Q: What does DFT (LDA) give for monoclinic Cr4Fe intermetallic in C2/m (remark: doubtful: it includes the strain energy of another functional's geometry)?
A: The formation energy is 0.04 eV/atom.

Task: estimate the r²SCAN+rVV10 result for orthorhombic Sc2Co2Zn intermetallic in Immm.
Answer: volume 15.3 Å³/atom

Q: What does r²SCAN+D3(BJ) give for LiScSi2O6 clinopyroxene(001) surface in C2/c (film thickness 5.0 Å)?
A: The electron affinity is 2.73 eV.

Task: estimate the DFT-r2SCAN result for C38-type MnAlGe.
Answer: density of states within about 0.4 eV of the Fermi level 0.344 states/eV per atom, spin polarisation near the Fermi level 32.51 % and largest spin moment on one atom 2.604 μB
In experiments on MnAlGe (P4/nmm), the ordered moment is 1.4 μB (powder, for Mn, neutron diffraction).

Task: estimate the DFT-HSE06 result for Ba4LiAg3Hf2S10 in P1.
Answer: calculated band gap 1.55 eV

Q: What does SevenNet-l3i5 (machine-learned potential) give for rhombohedral Ba3Lu4O9 (barium lutetium oxide) in R32?
A: The volume is 16.4 Å³/atom.
In the lab, Ba3Lu4O9 (R3) shows a volume of 16.24 Å³/atom (diffraction).

Q: What does DFT-r2SCAN give for a neutral Co vacancy in ZrCo3Si2 in P6/mmm (36-atom cell)?
A: The density of states within about 0.4 eV of the Fermi level is 0.612 states/eV per atom.

Q: What does r²SCAN+SOC give for rhombohedral Ti6CSb in R-3?
A: The density of states within about 0.4 eV of the Fermi level is 0.723 states/eV per atom.

Q: What does DFT-r2SCAN give for rhombohedral Ge4P7N in R3 (remark: doubtful: the cell and its end members may not have kept one structure)?
A: The energy of mixing from GeN2 and GeP2 in the Pa-3 structure is 83.87 meV/atom.

Task: estimate the MACE-MPA-0 (machine-learned potential) result for K2NiF4-type Sr2VO4(100) surface (film thickness 9.4 Å).
Answer: surface energy 0.86 J/m2

Q: What does PBEsol+DMFT give for a (110)-cut slab of Mn2FeGa intermetallic (thickness t ≈ 8 Å)?
A: The largest lasting moment of a d shell in the paramagnet is 3.226 μB and the largest instantaneous moment of a d shell is 3.446 μB.

Task: estimate the DFT-HSE06 result for Ta at the vanadium position (Ta_V) in tetragonal ZnV2O4 (zinc vanadium oxide) in I41/amd (1 out of 8) (remark: not the ground state).
Answer: density of states within about 0.4 eV of the Fermi level 0.075 states/eV per atom, spin polarisation near the Fermi level 99.74 %, net spin moment of the cell 16 μB and largest spin moment on one atom 2.260 μB

Task: estimate the r²SCAN+SOC result for Sn at the Ge position (Sn_Ge) in orthorhombic Cu2GeS3 in Imm2 (1 out of 5).
Answer: density of states within about 0.4 eV of the Fermi level 0.105 states/eV per atom

Task: estimate the DFT-PBEsol result for a neutral O vacancy (V_O) (site 1 of 3) in orthorhombic RuIr3O8 (ruthenium iridium oxide) in Immm (supercell of 24 atoms).
Answer: density of states within about 0.4 eV of the Fermi level 0.488 states/eV per atom

Task: estimate the DFT (LDA) result for RhPt4 in I4/m.
Answer: density of states within about 0.2 eV of the Fermi level 1.911 states/eV per atom

Q: What does DFT-r2SCAN give for Se substituting for As (site 5 of 5) in In8PAs7 in Pmm2 (1 in 14)?
A: The lattice constant a is 4.320 Å, the lattice constant b is 8.658 Å, the lattice constant c is 12.19 Å, the mean distance from the doped site to its 4 nearest neighbours is 2.753 Å and the change in volume per atom is 1.274 %.

Task: estimate the DFT-r2SCAN result for orthorhombic InAu3Sn intermetallic in Pmmn.
Answer: volume 21.4 Å³/atom

Q: What does HSE06+D3 give for a sheet of CuC4N2H4Cl2 in C2/m (2 layers)?
A: The electron affinity is 3.92 eV.

Task: estimate the HISS result for a neutral O vacancy (V_O) (next to 3 Pd) in a sheet of Pd2GeO6 (supercell of 27 atoms) (remark: doubtful).
Answer: electron affinity 7.15 eV

Q: What does DFT-r2SCAN give for monoclinic Y8FeSb3TeSe3 in C2/m?
A: The density is 5.726 g/cm³, the mean distance to the nearest neighbour is 2.891 Å, the lattice constant a is 14.65 Å, the lattice constant b is 8.452 Å, the lattice constant c is 8.546 Å and the β of the conventional cell is 124.9 °.

Q: What does optB88-vdW give for a neutral Sc vacancy (V_Sc) (next to 3 C) in trigonal Sc4Ga2CN in P-3m1 (32-atom supercell, elemental reference states) (remark: doubtful: it includes the strain energy of another functional's geometry)?
A: The formation energy is 5.30 eV.

Q: What does SG4 give for Fe at the W position (Fe_W) (next to 7 Ta and 7 W) in orthorhombic Ta7W5 intermetallic in Cmmm (1 out of 10)?
A: The density of states within about 0.4 eV of the Fermi level is 0.781 states/eV per atom.

Task: estimate the DFT-HSE06 result for a (10-10)-oriented surface of trigonal FeCo8Ni3 intermetallic in P-31m (film thickness 11.1 Å) (remark: doubtful: the run may have ended in a false, metastable or unconverged electronic or spin state).
Answer: density of states within about 0.2 eV of the Fermi level 0.214 states/eV per atom and spin polarisation near the Fermi level -5.12 %

Task: estimate the DFT-PBEsol result for a (010)-oriented surface of monoclinic Pb3SnSe4 (lead tin selenide) in C2/m (film thickness 8.6 Å).
Answer: electron affinity 3.75 eV

Q: What does DFT-HSE06 give for Sb at the Te position (Sb_Te) (site 5 of 6) in trigonal MgCd4ZnTe6 (magnesium cadmium zinc telluride) in P3m1 (with 16.7% antimony)?
A: The calculated widest gap near the Fermi level is 0.502 eV and the calculated gap between filled and empty levels is 0.000 eV.

Task: estimate the DFT-r2SCAN result for a (100)-oriented surface of tetragonal BaAu3Si (barium gold silicide) in I4mm (film thickness 4.7 Å).
Answer: surface energy 0.72 J/m2

Task: estimate the DFT-r2SCAN result for a (100)-oriented surface of tetragonal Nb4CrN5 (niobium chromium nitride) in I4/m (film thickness 6.9 Å).
Answer: work function 3.07 eV

Task: estimate the DFT-PBEsol result for rock-salt NpS(001) surface (film thickness 8.1 Å).
Answer: work function 2.86 eV

Task: estimate the BEEF-vdW result for monoclinic Au8Ga3Sn2 intermetallic in C2/m.
Answer: density of states within about 0.4 eV of the Fermi level 0.318 states/eV per atom

Task: estimate the rVV10 result for a sheet of HfZr2S3Te3 in P1 (2 layers).
Answer: density of states within about 0.2 eV of the Fermi level 0.139 states/eV per atom

Q: What does DFT-PBEsol give for tetragonal MnSe (manganese selenide) in I-4m2?
A: The largest spin moment on one atom is 4.013 μB.

Task: estimate the DFT-r2SCAN result for SnGe15 in P-42m.
Answer: lattice constant a 5.734 Å and lattice constant c 11.47 Å